Calculated properties

Crystal & Space group & Case & Theory & Remark & Result & observed \\
\hline
B19 IrMo (100) & - & slab thickness = 8.9 Å & GGA-PBE & - & density of states within about 0.2 eV of the Fermi level 0.899 states/eV per atom & - \\
Sn$_2$PbBaO$_6$ & Amm2 & - & GGA-PBEsol & - & lattice constant a 8.205 Å; lattice constant b 5.802 Å; lattice constant c 5.839 Å & - \\
GeSi7 & R3 & C substituting for Ge, 1 in 4 & GGA-PBEsol & - & lattice constant a 9.220 Å; lattice constant c 5.694 Å; mean distance from the doped site to its 4 nearest neighbours 1.956 Å; change in volume per atom -4.471 % & - \\
Y3ScGaInN6 & Cm & - & GGA-PBEsol & doubtful: the cell and its end members may not have kept one structure & energy of mixing from Y3Sc2InN6 and Y3Ga2InN6 in the Cm structure -4.003 meV/atom & - \\
Al$_2$InSc$_2$N$_5$ & R3m & Ge$_{\mathrm{In}}$, 1 of 4 replaced & PET-OMAD-S (machine-learned potential) & - & substitution energy 0.08 eV & - \\
GeSi$_2$C$_2$Sn & P3m1 & B$_{\mathrm{C}}$ (next to 4 Si), 1 of 8 replaced & GGA-PBEsol & - & substitution energy -0.83 eV & - \\
wurtzite SiC (10-10) & - & 10.7 Å layer with hydrogen surface passivation & GGA-PBEsol & - & ionization potential 4.94 eV & - \\
C & R-3m & sheet, 1 layer & DFT-LDA & - & cleavage energy 0.12 J/m2 & - \\
CrMoSi$_2$ & P2$_1$ & - & PET-OMat-S (machine-learned potential) & - & lowest optical phonon at the zone centre (negative if imaginary) 142.7 cm⁻¹ & - \\
BiSb$_3$Se$_3$Te$_3$ & Pm & - & PBE+D3(BJ) & - & calculated smallest direct gap 0.179 eV & - \\
TiO$_2$ & Pnma & - & HSE & - & calculated band gap 4.80 eV & TiO2 (phase not stated): band gap = 3.0 eV (bulk) \\
Y2ScInN4 & R-3m & (11-20) surface, 6.7 Å film & DFT-LDA & - & electron affinity 2.80 eV & - \\
Si$_2$CGe & Pmm2 & Ge$_{\mathrm{i}}$[0], supercell size: 32 atoms & GGA-PBEsol & - & density of states within about 0.4 eV of the Fermi level 0.161 states/eV per atom & - \\
PbCd$_3$Se$_4$ & Pm-3m & - & PET-OMAD-S (machine-learned potential) & - & elastic Debye temperature 222.4 K & - \\
Ga$_2$BAs$_3$ (11-20) & P3m1 & slab thickness = 3.9 Å & HSE & - & calculated band gap 2.40 eV & - \\
Zn$_2$CuNaH$_6$ & Fm-3m & - & SCAN & - & density of states within about 0.4 eV of the Fermi level 0.090 states/eV per atom; shear modulus (Hill average) 4.41 GPa; Young's modulus (Hill average) 12.94 GPa & - \\
WHfO$_4$ (101) & P4/mmm & slab thickness = 11.4 Å & GGA-PBEsol & - & density of states within about 0.2 eV of the Fermi level 0.586 states/eV per atom & - \\
InCr$_2$ (110) & I4/mmm & slab thickness = 8.5 Å & DFT-LDA & - & density of states within about 0.2 eV of the Fermi level 0.753 states/eV per atom & - \\
AlGa3Sb4 & P-43m & - & SevenNet-l3i5 (machine-learned potential) & - & formation energy -0.14 eV/atom & - \\
chalcopyrite AlCuTe$_2$ (110) & - & slab thickness = 6.5 Å & GGA-PBE & - & electron affinity 4.85 eV & - \\
TiZrSi$_2$ (100) & Pmn2$_1$ & slab thickness = 3.7 Å & r2SCAN+SOC & - & work function 4.05 eV & - \\
Cd$_3$ZnAu$_4$ & R-3m & - & GGA-PBEsol & - & formation energy -0.09 eV/atom & - \\
NbReS4 & - & Ta substituting for Nb in a sheet, 25% Ta & GGA-PBEsol & - & height between the outermost atoms 3.192 Å; mean distance from the doped site to its 6 nearest neighbours 2.434 Å; change in area per atom 0.039 % & - \\
TiSnS2Te2 & P3m1 & P substituting for S (next to 3 Sn), 1 in 8 & DFT-LDA & - & density of states within about 0.4 eV of the Fermi level 0.395 states/eV per atom & - \\
half-Heusler SnAuY (110) & - & slab thickness = 4.7 Å & GGA-PBE & - & electron affinity 3.48 eV & - \\
AlGaN$_2$ & P3m1 & C$_{\mathrm{N}}$ (site 6 of 6), 1 of 24 replaced & DFT-LDA & doubtful: it includes the strain energy of another functional's geometry & substitution energy 4.49 eV & - \\
AgAu (10-10) & R-3m & slab thickness = 5.1 Å & GGA-PBEsol & - & work function 4.78 eV & - \\
SnCuO$_2$ & P4mm & freestanding sheet, 1-layer slab & DFT-LDA & doubtful & cleavage energy 0.21 J/m2 & - \\
cubic TiC & - & - & MEAM (force field) & - & volume 10.8 Å³/atom & volume = 10.13 Å³/atom (diffraction) \\
HgGeSb2 & R3m & - & GGA-PBEsol & - & density of states within about 0.4 eV of the Fermi level 0.350 states/eV per atom & - \\
Pb$_6$S$_3$SeTe$_2$ & P2/m & - & PET-OMat-S (machine-learned potential) & - & formation energy -0.47 eV/atom & - \\
Na2HCl & R-3m & (11-20) surface, 7.4 Å film & GGA-PBEsol & - & calculated smallest direct gap 3.350 eV & - \\